Computed values

Crystal	Symmetry	Case	Method	Volume [Å³ per atom]	measured
Mg₃B₅C	#38	under biaxial strain of +1.2% in the (010) plane	PBE	9.4	-
Ba₂NbSnO₆	#123	under biaxial strain of -1.5% in the (001) plane	PBEsol	14.0	-
WMoS₂Se₂	#6	under biaxial strain of -3% in the (001) plane	SevenNet-l3i5+D3(BJ) (machine-learned potential)	17.5	-
GeBiSbSe4	I-4m2	at 6 GPa	PET-OMat-S (machine-learned potential)	25.1	-
NiAs-type MoN	P63/mmc	-	CHGNet 0.3.0 (machine-learned potential)	10.2	MoN (P63mc): volume = 10.01 Å³/atom (diffraction)
Ti	Fm-3m	-	PET-OMat-S (machine-learned potential)	17.2	Ti (P63/mmc): volume = 17.66 Å³/atom (diffraction)
rock-salt GeC	Fm-3m	-	GFN1-xTB (tight binding)	10.6	-
wurtzite beryllium selenide	-	-	PBEsol	16.9	-
alumina	#160	-	SevenNet-0 (machine-learned potential)	9.3	Al2O3 (R-3c): volume = 8.47 Å³/atom (diffraction)
S₃MoO₁₂	#148	-	PET-OMAD-S (machine-learned potential)	9.8	-
CaPd₅	#191	under biaxial strain of +0.8% in the (0001) plane	PBEsol	17.7	unstrained CaPd5 (P6/mmm): volume = 16.15 Å³/atom (diffraction)
TmLi₂In	#225	-	r2SCAN+rVV10	20.2	-